Calculated properties

Calculations on Cu7Pt3 [Amm2, #38] (on the lattice of Pt3Au7) with PBEsol yield a calculated band gap of 0.0 eV.

With GLLB-SC, we obtain for O2BrF [Cc] (at 2 GPa) a calculated band gap of 4.6 eV.

Calculations on SiF4 [C2/c, #15] (-1% biaxial strain in the (001) plane) with HSE06+D3 yield a calculated band gap of 10.3 eV.

Calculations on SnCoPd2 [F-43m, #216] with HSE06 yield a calculated band gap of 0.0 eV.

Calculations on C40H42 [P-1, #2] with rVV10 yield a calculated band gap of 1.5 eV. Experiment gives C40H42 (P-1) an optical gap of 2.47 eV (film, optical absorption onset).

With TASK, we obtain for Ga4SnTe7 [Pc, #7] a calculated band gap of 1.9 eV.

Calculations on B5P2Bi2Sb [R3m, #160] with HSE06 yield a calculated band gap of 0.6 eV.

Calculations on YIrInGa4 [P4/mmm] with r2SCAN yield a calculated band gap of 0.0 eV.

With HSE06, we obtain for ordered Sc0.5Ga0.5N [P3m1, #156] a calculated band gap of 3.3 eV.

Calculations on Sn2C9Si5 [R3m, #160] with GFN1-xTB (tight binding) (remark: doubtful: it relaxed to a cell whose proportions differ from the given one's by over 8%) yield a calculated band gap of 0.0 eV.

Calculations on Al3Ti4 [P6/mmm, #191] (-1% uniaxial strain along [11-20]) with r2SCAN yield a calculated band gap of 0.0 eV.

With HSE06, we obtain for HfWO4 [P4/nbm, #125] (remark: doubtful: a missing or small moment may come from starting with too little spin, or none) a calculated band gap of 0.0 eV.